Calculated properties

1. orthorhombic K2AuCoO4(010) surface [Amm2], d_slab = 4.4 Å: HISS calculated VBM–CBM gap 4.57 eV
2. rhombohedral HgZn3S3Se(11-20) surface [R3m], d_slab = 9.8 Å: HISS calculated VBM–CBM gap 2.89 eV
3. tetragonal Hf4Ru3Ir(100) surface [I4/mmm], d_slab = 9.1 Å: HISS calculated VBM–CBM gap 0.00 eV
4. orthorhombic Pb3SeTe2(001) surface [Immm], d_slab = 6.7 Å: HSE06 calculated VBM–CBM gap 0.00 eV
5. trigonal LaAlWO6(11-20) surface [P312], d_slab = 10.1 Å: SCAN+rVV10 calculated VBM–CBM gap 3.27 eV
6. TlHBr2 [I4/mcm], (100) surface, 11.0 Å film: GLLB-SC calculated VBM–CBM gap 4.97 eV
7. orthorhombic copper germanium sulfide (Cu2GeS3) [Imm2], (010) face, d_slab = 22.1 Å: HSE06 calculated VBM–CBM gap 0.69 eV [experiment: bulk Cu2GeS3 (Cc): band gap = 1.59 eV (exciton photoluminescence)]
8. trigonal RbMgCrF6(11-20) surface [P312], d_slab = 5.2 Å: PBEsol calculated VBM–CBM gap 1.16 eV
9. Ta3WRu2, slab cut parallel to the (101) plane, ~9 Å slab cut parallel to the {310} planes of the cubic parent structure: HSE03 calculated VBM–CBM gap 0.00 eV
10. orthorhombic Ti3Ru(010) surface [Immm], d_slab = 8.9 Å: HSE06 calculated VBM–CBM gap 0.00 eV
11. monoclinic tungsten dioxydichloride (WO2Cl2) [Cc], 2D form, 1-layer-thick film: HSE06 calculated VBM–CBM gap 3.32 eV [experiment: bulk WO2Cl2 (Cc): band gap = 2.8 eV (UV-vis diffuse reflectance)]
12. Li2SeI6 [R-3], sheet, 2 layers: HSE06+D3 calculated VBM–CBM gap 2.58 eV
13. tetragonal ordered Ti2Ge0.5Si0.5(101) surface [P4/mcc], d_slab = 7.7 Å: HSE06 calculated VBM–CBM gap 0.00 eV
14. Ba3Sr [C2/m], (100) surface, 12.2 Å film: r2SCAN+D3(BJ)+SOC calculated VBM–CBM gap 0.00 eV
15. orthorhombic BaCu2Al(010) surface [Pmmn], d_slab = 6.9 Å: vdW-DF2 calculated VBM–CBM gap 0.00 eV
16. monoclinic BaCuBiTe3(010) surface [P2_1/m], d_slab = 4.4 Å: HSE06 calculated VBM–CBM gap 1.77 eV
17. tetragonal ordered LaIn0.5Ga0.5(110) surface [P4/mmm], d_slab = 5.4 Å: MS-PBEl calculated VBM–CBM gap 0.00 eV
18. orthorhombic CsBi2F7(100) surface [Cmmm], d_slab = 10.9 Å: HSE06 calculated VBM–CBM gap 4.83 eV
19. tetragonal Mg2Ag2In(100) surface [P4/mbm], d_slab = 7.5 Å: HSE06 calculated VBM–CBM gap 0.00 eV
20. trigonal Al2BPAs2 [P3m1]: r2SCAN calculated VBM–CBM gap 0.64 eV
21. W2Mo8AlNi [P-1]: r2SCAN calculated VBM–CBM gap 0.00 eV
22. cuprite (dicopper oxide), (311) face, d_slab = 5.1 Å: HSE06 calculated VBM–CBM gap 2.03 eV [experiment: bulk Cu2O (Pn-3m): band gap = 2.0 eV (bulk)]
23. SrTeO4 [C2/c], (001) surface, 8.2 Å film: HSE06 calculated VBM–CBM gap 2.88 eV
24. monoclinic SrYO [C2/m]: r2SCAN calculated VBM–CBM gap 0.00 eV